{"formula": "Ca2ScAlO5", "sg": "No. 62", "xc": "HSE06", "calculated direct gap E_g^dir [eV]": 5.20}
{"formula": "BeGeN2", "sg": "P21", "measured": "BeGeN2 (Pmc21): band gap 4.9 eV (powder, diffuse reflectance)", "xc": "HSE06", "calculated E_g [eV]": 5.0}
{"formula": "SrYGaGeO6(112) surface", "sg": "No. 7", "xc": "r²SCAN+rVV10", "surface energy γ [J/m2]": 1.6}
{"formula": "Ac2SbN", "sg": "P21/m", "xc": "r2SCAN", "modulus of rigidity [GPa]": 25, "Young's modulus (Y) [GPa]": 65}
{"formula": "BiBAsO3(BO3)", "sg": "P213", "case": "(110) surface", "xc": "r2SCAN", "remark": "perhaps lowered by a distortion", "surface energy γ [J/m2]": 0.5}
{"formula": "Mo6Ru3PtN2", "sg": "No. 187", "xc": "r2SCAN", "density [g/cm3]": 11.55, "E_coh per atom [eV per atom]": 5.86, "DOS(E_F) [per eV per atom]": 0.658}
{"formula": "YInAl2O6(010) surface", "sg": "No. 31", "xc": "r2SCAN", "E_vac − E_VBM [eV]": 7.0}
{"formula": "Pr3Ni3Sb4", "sg": "No. 220", "xc": "r2SCAN", "remark": "4f moments left out", "magnetic moment [Bohr magnetons per atom]": 0.0}
{"formula": "Hf24ZrSi7O64", "sg": "P-42m", "xc": "r2SCAN", "E_f [eV per atom]": -3.6}
{"formula": "HgMo7Si14N28", "sg": "No. 174", "xc": "the study of doping limits (r²SCAN+rVV10, against HSE06's band edges)", "n-type doping limit (E_CBM − E_F) [eV]": -0.97, "p-type pinning level E_pin − E_VBM [eV]": -1.34, "larger of the n-type and p-type doping limits [eV]": -0.97}
{"formula": "MnTa3S6", "sg": "Cmc21", "xc": "r²SCAN+rVV10", "atomic volume [Å³/atom]": 19}
{"formula": "Nb2ReRuAu2", "sg": "No. 99", "xc": "r2SCAN", "remark": "the magnetic order is undecided", "magnetic moment [Bohr magnetons per atom]": 0.1}